## Mo2AcO7F (P2/c)
r²SCAN results
atomic volume: 18 Å³ per atom

## Ag2NiMg8 (C2/m)
r²SCAN results
atomic volume: 19 Å³ per atom

## barium titanium sulfide (Cmc2_1)
r²SCAN results
atomic volume: 23 Å³ per atom
measured: BaTiS3 (P63/mmc): volume = 22.92 Å³/atom (diffraction)

## K2VCl6 (Immm)
r2SCAN+U+rVV10 results
atomic volume: 25 Å³ per atom

## Al3Au4Cu2 (C2/c)
r²SCAN results
atomic volume: 16 Å³ per atom

## CuK6Si2O8 (P-1)
r2SCAN+U results
atomic volume: 17 Å³ per atom

## C17H14FeO3 (P-1)
r2SCAN+rVV10 results
atomic volume: 10 Å³ per atom

## Pm2MgTiO6 (P21/c)
r²SCAN results
atomic volume: 12 Å³ per atom

## CuPbP2O7 (P2_1/c)
r2SCAN+U results
atomic volume: 13 Å³ per atom

## Au3RhHf2 (P4mm)
r²SCAN results
atomic volume: 18 Å³ per atom

## Co2CeGeN (Cmcm)
r²SCAN results
atomic volume: 14 Å³ per atom

## AgPd2Sb2 (C2/m)
r²SCAN results
atomic volume: 20 Å³ per atom

## Ti3S (I-4)
r²SCAN results
atomic volume: 15 Å³ per atom

## Pt6Fe5Ge (Immm)
r²SCAN results
atomic volume: 14 Å³ per atom

## sodalite-type Al3Li4Ge3O12Br
r²SCAN results
atomic volume: 14 Å³ per atom

## Li3PaSn2Te6 (C2/m)
r2SCAN+rVV10 results
atomic volume: 29 Å³ per atom

## C9H12O4 (P1)
r2SCAN+rVV10 results
atomic volume: 8 Å³ per atom

## AgIn12Ga6 (R-3)
r²SCAN results
atomic volume: 25 Å³ per atom

## Y6NiPt (Pmc21)
r²SCAN results
atomic volume: 27 Å³ per atom

## La2NSeF (C2/m)
r²SCAN results
atomic volume: 22 Å³ per atom

## AgPd12Zr3 (P4/mmm)
r²SCAN results
atomic volume: 16 Å³ per atom

## MoAgKCl6 (P-31c)
r2SCAN+U+rVV10 results
atomic volume: 28 Å³ per atom

## Sr4NTe2 (I4/mmm)
r2SCAN+rVV10 results
atomic volume: 31 Å³ per atom

## Ag4B9Se9 (P-1)
r²SCAN results
atomic volume: 21 Å³ per atom

## InAu2Pd9 (P4/mmm)
r²SCAN results
atomic volume: 16 Å³ per atom

## GaPuO4(OH)2 (P-1)
r²SCAN results
atomic volume: 10 Å³ per atom

## Ca3IrGa3Ge2 (P-62m)
r²SCAN results
atomic volume: 20 Å³ per atom

## BeAg4F6 (Cc)
r²SCAN results
atomic volume: 14 Å³ per atom

## AlZn3 (C2/m)
r²SCAN results
atomic volume: 15 Å³ per atom

## manganese aluminate (Imma)
r2SCAN+U results
atomic volume: 10 Å³ per atom

## Cd3Mn5Cl16 (Cm)
r2SCAN+U results
atomic volume: 24 Å³ per atom

## AmCuCl6 (C2/m)
r2SCAN+rVV10 results
atomic volume: 25 Å³ per atom